Computed values

Calculations on Sr2AgCd (#225) with r2SCAN yield a net moment of 0.00 μB/atom.

With r2SCAN, we obtain for Rb3Ba2BiI4 (#194) a calculated band gap of 1.24 eV.

Calculations on Mo3S4 (#55) with r2SCAN yield an energy of formation of -0.63 eV/atom.

Calculations on SiPO3N (#146) with r2SCAN yield a density of 1.87 g/cm³, an energy above competing phases of 62 meV/atom and a cohesive energy of 5.66 eV/atom.

With r2SCAN, we obtain for Lu5Ni2Sb (#140) a volume of 22.4 Å³/atom.

Calculations on KAg4AsO4 (#216) with r2SCAN yield a density of 6.04 g/cm³, an energy above competing phases of 104 meV/atom and a cohesive energy of 3.47 eV/atom.

Calculations on rock-salt RbF (Fm-3m) with r2SCAN+rVV10 yield a density of 3.98 g/cm³ and a cohesive energy of 3.78 eV/atom. Experiment gives RbF (Fm-3m) a density of 3.843 g/cm³ (rock salt, 300 K, X-ray density) and a cohesive energy of 171 kcal/mol.

Calculations on USbTe (#129) with r2SCAN+rVV10 yield a volume of 28.8 Å³/atom. In the lab, USbTe (P4/nmm) shows a volume of 28.15 Å³/atom (diffraction).

With r2SCAN+rVV10, we obtain for NaAl(CO3)(OH)2 (Imma) an energy of formation of -2.00 eV/atom. As measured, it has a formation enthalpy of -1964 kJ/mol (dawsonite, 298.15 K).

With r2SCAN+rVV10, we obtain for Tl3BaCl5 (#139) a density of 5.84 g/cm³ and a cohesive energy of 3.55 eV/atom.

With r2SCAN, we obtain for ThCrAsO (P4/nmm) a calculated band gap of 0.00 eV.

Calculations on U2Co3Si (#194) with r2SCAN yield a largest atomic moment of 0.90 μB, a magnetisation of 0.00 T and a size of the spin polarisation at Fermi level of 0.0 %.